r²SCAN run on In2GaAlN4 (space group Pm) finished: shortest distance from Al to its first shell of neighbours = 1.861 Å, longest distance from Al to its first shell of neighbours = 1.983 Å
AM05 run on FeAl (iron monoaluminide) (space group Pm-3m) finished: volume = 11.5 Å³ per atom [expt.: volume = 12.32 Å³/atom (diffraction)]
PET-OMat-S (machine-learned potential) run on S4 Ta1 (space group P4/mcc) finished: energy of formation = -0.55 eV per atom
LAK run on Hf5 Pt3 Si8 (space group Pm), using the Ti5Pt3Si8 cell parameters finished: density of states within about 0.4 eV of the Fermi level = 0.331 states/eV per atom
DFT-LDA run on C3 Si3 Sn2 (space group P3m1) finished: density of states within about 0.2 eV of the Fermi level = 0.204 states/eV per atom
GGA-PBEsol run on Co1 Nb1 (space group Pm-3m), uniaxial strain ∥ [111]: +0.5% finished: density of states within about 0.4 eV of the Fermi level = 1.144 states/eV per atom, largest spin moment on one atom = 1.127 μB, energy relative to the unstrained cell = 0.113 meV/atom, uniaxial stress, positive in tension = 0.731 GPa
r²SCAN run on SnGe2Si5 (space group P3m1), +1.6% biaxial strain in the (0001) plane finished: volume = 22.9 Å³ per atom
r²SCAN run on ordered CdS0.5Se0.5 (space group P-4m2), shear strain of +1.2% between the [100] and [001] directions finished: calculated band gap = 1.28 eV
GGA-PBE run on LuScO3 (lutetium scandium oxide) (space group P3m1) finished: hole mass (harmonic mean over directions) = 0.854 m_e
HSE run on ordered Si0.25Ge0.75 (space group P-4m2) finished: calculated smallest direct gap = 1.224 eV
rSCAN run on Hf1 Pb2 S6 Ti1 (space group Amm2) finished: mean electron mass = 0.50 electron masses
GGA-PBE run on rock salt yttrium monoantimonide (space group Fm-3m) finished: bulk modulus = 62 GPa [expt.: bulk modulus = 66 GPa (NaCl type)]